Q: What does TM give for As2Ca2PSr in #38?
A: The energy of mixing from Ca3As2P and Sr3As2P in the P-62m structure is 11.78 meV/atom.

Q: What does DFT (r2SCAN) give for Au2LaP2Sr in #164 (on the lattice of SrLaPt2P2) (remark: without LO-TO splitting)?
A: The highest zone-center phonon is 297 cm⁻¹.

Q: What does MS-B86bl give for Ge9Si in R3m (remark: doubtful: it includes the strain energy of another functional's geometry)?
A: The formation energy is 0.01 eV per atom.

Task: estimate the DFT (PBEsol) result for CaCu2GaSi in #107.
Answer: elastic constant C33 143.4 GPa, elastic constant C44 35.44 GPa, Drude plasma energy (mean over directions) 6.149 eV, Drude plasma energy (in the basal plane) 5.650 eV, Drude plasma energy (along c) 7.043 eV and resistivity times mean free path, ρλ (mean over directions) 10.57 10⁻¹⁶ Ω m²

Task: estimate the PET-OMat-S (machine-learned potential) result for InIrLiNb in #216.
Answer: lowest optical phonon at the zone centre (negative if imaginary) 162.6 cm⁻¹

Task: estimate the optB88-vdW result for PSb3Sn2Zn2 in #5.
Answer: calculated band gap 0.00 eV

Q: What does DFT (r2SCAN) give for BaCaCs2Se4Zn in #8?
A: The calculated band gap is 2.07 eV.

Task: estimate the DFT (r2SCAN) result for AgHf2Zr in #123 (on the lattice of Hf2NbAg).
Answer: mean distance to the nearest neighbour 2.930 Å and mean distance from the Zr site to its 8 nearest neighbours 2.998 Å

Q: What does DFT (r2SCAN) give for TaV2C3 in P-6m2 (remark: doubtful)?
A: The formation energy is -0.21 eV per atom.

Task: estimate the DFT (r2SCAN) result for Nb4Se3S in P-6m2 (at 5 GPa) (remark: doubtful: the average over energy may be far from the value at the Fermi level itself, and can even change the other way).
Answer: density of states within about 0.2 eV of the Fermi level 0.484 states/eV per atom

Q: What does DFT (PBEsol) give for Cu3Hf2Rh in #99 (at 4 GPa) (remark: without LO-TO splitting)?
A: The highest zone-center phonon is 215 cm⁻¹.

Experiment gives Se2W (P63/mmc) a volume of 20.26 Å³/atom (diffraction).
Q: What does optB88-vdW give for Se2W in #186?
A: The volume is 21.5 Å³ per atom.

Q: What does DFT (r2SCAN) give for ordered In0.25Al0.75P in #156 (+6.75% shear strain between [0001] and [1-100])?
A: The static dielectric constant is 10.3.

Q: What does MS-B86bl give for HfFeIrZn in F-43m?
A: The formation energy is -0.37 eV per atom.

Task: estimate the hybrid DFT (HSE06) result for NiPSe in P3m1 (remark: doubtful: it includes the strain energy of another functional's geometry).
Answer: formation energy -0.14 eV per atom

Q: What does HSEsol give for IrNiPt2Ta2Zn2 in #21?
A: The calculated band gap is 0.00 eV.